1. As$_{2}$Sc$_{3}$Se(105) slab (Immm): r²SCAN E$_{surf}$ 0.85 J/m^2
2. Ge4Se3S (R3m): r²SCAN density ρ 5.00 g/cm^3, decomposition energy (negative if stable) 87 meV atom⁻¹, cohesive energy 3.42 eV/atom
3. BaSnGeAs2 (P42mc): HSE formation energy per atom -0.58 eV/atom
4. La$_{2}$NdTe$_{3}$ (P$\bar{6}$2m): r2SCAN, from the optical spectrum intraband plasma frequency 1.84 eV
5. Cu8AlGe (P21), wavelength: 633, thickness: 10: r²SCAN yellowness (b*) 3, C* 4, α$_{sol}$ (flat surface) 32 %, T$_{vis}$ (daylight, 10 nm thick film) 18 %, energy width of the hyperbolic regime 0.00 eV, variation of reflectance R with polarisation at 633 nm 1 points
6. ClHfK$_{2}$Te$_{2}$ (P6$_{3}$/mmc): r2SCAN+rVV10 lowest plasma energy E$_{p}$ over electric-field directions 0.08 eV, ratio of the two largest principal plasma energies (smaller/larger) 1, α$_{sol}$ (flat surface) 73 %, T$_{vis}$ (daylight, 200 nm thick film) 7 %, plasmonic quality factor −ε$_{1}$/ε$_{2}$ at 555 nm 0.00, reflectivity R(λ = 555 nm) 20 %
7. AsHgMoPSe$_{2}$ (P3m1): r2SCAN+rVV10 magnetization M 0.00 μB/atom
8. NV (I4/mmm): r²SCAN bulk modulus B$_{0}$ 267 GPa; vs lab value: NV (Fm-3m): bulk modulus = 267.7 GPa (film, from elastic constants measured by line-focus acoustic microscopy)
9. La2NiRuO6 (P21/c): r²SCAN density ρ 7.23 g/cm^3, cohesive energy 6.10 eV/atom
10. Al$_{6}$CoRh (P$\bar{6}$m2): r²SCAN bulk modulus B$_{0}$ 144 GPa
11. O$_{2}$Si (C2/m): HSE calculated bandgap energy 8.47 eV; vs lab value: O2Si (amorphous, fused silica): band gap = 8.9 eV
12. Rh$_{2}$W (Cmcm): r²SCAN ρλ 9.6 10⁻¹⁶ Ω m², resistivity × electron MFP, best axis 6.5 10⁻¹⁶ Ω m², ρ × λ (worst-case axis) 13.0 10⁻¹⁶ Ω m², current spin polarization P (majority minus minority) 0.00 %
13. Li$_{2}$O$_{3}$V (C2/m): r2SCANh maximum local magnetic moment 0.77 μB, μ_0M_s 0.00 T, energy gain of the FM state over the most stable alternative spin configuration -10 meV per magnetic atom
14. Al3Se4 (R-3m): r2SCAN+rVV10 formation energy per atom -0.83 eV/atom
15. KO2 (Immm): HSE06+D3 calculated bandgap energy 2.33 eV
16. CoSiTa$_{4}$ (Cmme): r2SCAN, intrinsic part, bands filled at 300 K collinear spin Hall conductivity from r2SCAN with spins parallel to the spin current 227 ħ/e S/cm, spin Hall conductivity (r2SCAN) -814 ħ/e S/cm
17. P$_{4}$S$_{6}$ (P2$_{1}$/c): r2SCAN+rVV10 density ρ 2.24 g/cm^3, decomposition energy (negative if stable) 10 meV atom⁻¹, cohesive energy 3.47 eV/atom
18. L21 AlCu$_{2}$Sc: GGA-PBEsol G 55 GPa, Young's modulus 144 GPa
19. Bi$_{8}$S$_{14}$W$_{7}$ (P3): r2SCAN+rVV10 formation energy per atom -0.62 eV/atom
20. B$_{2}$Be (F$\bar{4}$3m): an optimally tuned hybrid calculated bandgap energy 1.44 eV
21. Ba$_{7}$K$_{2}$O$_{16}$ (P$\bar{1}$), temperature: 300: Boltzmann equation in r2SCAN average relative linewidth ⟨Γ/ω⟩ at 300 K from the r2SCAN phonon Boltzmann equation 9.12 %
22. BaBiK(11$\bar{2}$3) slab (P6$_{3}$/mmc): r²SCAN E$_{surf}$ 0.41 J/m^2
23. ScGa7N8 (Cm): r2SCANh formation energy per atom -0.79 eV/atom
24. Mo6IrGe (Pm-3): r²SCAN formation energy per atom -0.14 eV/atom